Computed values

- Ti3Co3SiGe2 in P-6: DFT-LDA density of states N(E) averaged over approximately E_F ± 0.4 eV 0.733 states/eV per atom
- Cd5Se2Te3 in Cm: r2SCAN meta-GGA length of lattice vector a 7.831 Å, unit-cell edge length b 4.521 Å, unit-cell edge length c 18.62 Å
- Sr2ZrPbO6 in P4/mbm: DFT (PBEsol) (remark: doubtful: it includes the strain energy of another functional's geometry) E_form -2.60 eV per atom
- Mg3Al2Cd2 in Cm: r2SCAN meta-GGA (remark: doubtful: it includes the strain energy of another functional's geometry) E_form 0.05 eV per atom
- cubic perovskite CsCdF3 in Pm-3m, Rb_Cs, 1-in-8 replacement: DFT (PBEsol) length of lattice vector a 4.461 Å, avg. dopant–NN distance (12 neighbors) 3.121 Å, volume change per atom -0.443 %
- cubic SrTiO3 in Pm-3m: GW (G0W0@PBE) theoretical electronic band gap 3.26 eV; vs observed: band gap = 3.2 eV (powder, photoelectrochemical photocurrent spectrum)
- MgZn7O8 in P3m1: PBE0 theoretical largest eigenvalue gap in the neighborhood of the Fermi level 3.414 eV, theoretical electronic gap between occupied and empty levels 3.414 eV
- Sc2ZrAs2Se2 in Pmmm, neutral V_As (6-fold site), 28-atom cell, μ_i = μ_i(pure element): DFT-LDA defect formation energy 3.52 eV
- Ga3As2Sb in Imm2, (010) surface, 18.5 Å film: HSE06@PBE theoretical minimum direct band gap 1.093 eV
- GeSi3 in R3m: r2SCAN meta-GGA length of lattice vector a 3.885 Å, unit-cell edge length c 19.02 Å, density 3.143 g/cm³, mean NN distance 2.366 Å, smallest separation between two non-hydrogen atoms 2.353 Å
- PdSi in P4/nmm, (001) face, 20.1 Å thick film: r2SCAN meta-GGA theoretical electronic band gap 0.00 eV; vs observed: bulk PdSi (B31, Pnma): band gap = 0 eV (a metal, no gap)
- GaSe in C2/m, atomically thin sheet, layer number N = 1: DFT-LDA ionization energy 5.49 eV; vs observed: GaSe (phase not stated): ionisation energy = 5.4 eV
- Zr2As3Se in P4mm, Cl substituting for Se, 1 in 4: DFT (PBE) density of states N(E) averaged over approximately E_F ± 0.4 eV 0.281 states/eV per atom
- LiAuSn2 in P-3m1, (10-10) face, 3.7 Å thick film: DFT-LDA WF 4.44 eV
- ScAl3O6 in R3, neutral V_Al (site 2 of 3), 40 atoms per supercell: LAK total spin magnetic moment of the cell 3 μB, maximum site-projected spin moment 0.401 μB
- CaPd2Ge2 in I4/mmm, (100) surface, 8.7 Å film: r2SCAN meta-GGA WF 4.10 eV